Computed values

crystal & symmetry & case & method & mean atomic volume [Å^3/atom] & expt. \\
\hline
LaSn & Pm-3m & - & PBEsol+U & 29.7 & - \\
molybdenum(IV) telluride (MoTe2) & C2/m & - & r2SCAN+rVV10 & 26.2 & MoTe2 (P63/mmc): volume = 24.96 Å³/atom (diffraction) \\
As2S2Se & R3m & +0.5% biaxial strain in the (0001) plane & r2SCAN+D3(BJ) & 21.1 & - \\
TiCu2Al5 & I4/mmm & - & r2SCAN+rVV10 & 14.2 & - \\
Pb2ZrTiN4 & P4mm & - & r²SCAN & 15.4 & - \\
ordered GaI0.5Br0.5 & C2/m & -2.4% biaxial strain in the (001) plane & HSE06+D3 & 35.2 & - \\
ScNi3B2 & P6/mmm & - & PET-OMat-S (machine-learned potential) & 10.5 & - \\
CrRh6Pt & P4/mmm & - & SevenNet-l3i5 (machine-learned potential) & 14.2 & - \\
Li2HgSiSeTe3 & P1 & - & PET-OMAD-S (machine-learned potential) & 28.6 & - \\
ordered Pb2ZnS1.5Te1.5 & P3m1 & at 3 GPa & SOGGA & 30.5 & - \\
Sr2NiTaO6 & Fm-3m & - & r²SCAN & 12.1 & - \\
Hf3Co4Ge4 & Immm & - & PBEsol & 14.3 & - \\